DFT results

Formula, Symmetry, Case, Theory, Remark, Result, experiment
ordered AlAs₀.₅Sb₀.₅, R3m, "uniaxial [0001] strain of +3%, laterally clamped", HSE06, -, calculated minimum direct band gap 0.982 eV, -
Ba2ZrPbO6, Fm-3m, -, PBEsol, -, calculated minimum direct band gap 2.409 eV, -
Cu2 S2 Se2 Ti1 Zn1, Fmm2, -, LDA+U, -, calculated minimum direct band gap 0.757 eV, -
ordered PbS₀.₂Se₀.₄Te₀.₄, R3m, -, optB86b-vdW, -, calculated minimum direct band gap 0.447 eV, -
Pb5 S6 Sr1, C2/m, -, HSE06, -, calculated minimum direct band gap 1.541 eV, -
ordered In₀.₅Ga₀.₂₅Al₀.₂₅P, Pm, [010] axis strained uniaxially by -1%, PBEsol, -, calculated minimum direct band gap 0.922 eV, -
Bi3 Br2 I1 Sr6, C2/m, "(001) in-plane biaxial strain of +4.5%, no out-of-plane cell relaxation", vdW-DF-cx, -, calculated minimum direct band gap 0.827 eV, -
CdGeTeO6, P312, -, AM05, -, calculated minimum direct band gap 2.463 eV, -
Cl1 Cs1 H1 Rb1, R3m, biaxially strained by -0.8% in the (0001) plane, HSE06, -, calculated minimum direct band gap 4.508 eV; strain energy 0.281 meV/atom; average of the two in-plane principal stresses (tension taken as positive) -0.160 GPa, -
SrCaMgS3, C2/c, on the lattice of SrCaMgSe3, GW (G0W0@r2SCAN), -, calculated minimum direct band gap 4.061 eV, -
F1 La1 S1, P6̄m2, -, HSE06, -, calculated minimum direct band gap 2.502 eV, "F1 La1 S1 (P4/nmm): band gap = 2.71 eV (powder, diffuse reflectance)"
Ge4 Si1 Sn1, Imm2, -, QSGW, doubtful, calculated minimum direct band gap 0.847 eV, -
O3 W1, Pbcm, [100] axis strained uniaxially by +1.5%, HISS+SOC, -, calculated minimum direct band gap 3.142 eV, "unstrained O3 W1 (P21/c): smallest direct gap = 3.5 eV (direct optical gap, photoelectrochemical)"
Ag3 C6 Li1 Na2, R32, "uniaxial [112̄0] strain of +2.25%, laterally clamped", r2SCAN+D3(BJ)-ATM, -, calculated minimum direct band gap 2.663 eV, -
Ge1 In1 S3, P3̄1m, -, r2SCAN+rVV10, -, calculated minimum direct band gap 2.135 eV, -
Bi1 Ca1 Cl1 S2, C2/m, -, r2SCAN+D4, -, calculated minimum direct band gap 2.564 eV, -
Cd1 Cu2 Pb1 S2 Se2, C2, -, HISS+SOC, doubtful, calculated minimum direct band gap 0.648 eV, -
Ba1 O1, P6₃/m, -, HSE06, -, calculated minimum direct band gap 2.652 eV, "Ba1 O1 (NaCl type, Fm-3m): smallest direct gap = 3.98 eV (single crystal, 2 K, direct gap at X point)"
Mo1 N2, P6̄m2, biaxially strained by +1.5% in the (0001) plane, TASK, -, calculated minimum direct band gap 1.076 eV, -
cotunnite-type PbBr₂, Pnma, at 4 GPa, DD-r2SCANH, -, calculated minimum direct band gap 4.540 eV, "PbBr2 (Pnma) at ambient pressure: optical gap = 3.93 eV (8 K, two-photon excitation spectroscopy)"
ordered Ga₀.₂₅Al₀.₇₅As₀.₇₅Sb₀.₂₅, P3m1, -, r2SCAN, -, calculated minimum direct band gap 0.529 eV, -
F6 Hf1 Li1 Rb1, P312, -, DD-r2SCANH+SOC, -, calculated minimum direct band gap 13.45 eV, -
LiAlS2, P-4m2, -, GAM, -, calculated minimum direct band gap 3.606 eV, -
Cd2 Cs2 Sn1 Te4, C2/m, -, r2SCAN, -, calculated minimum direct band gap 1.467 eV, -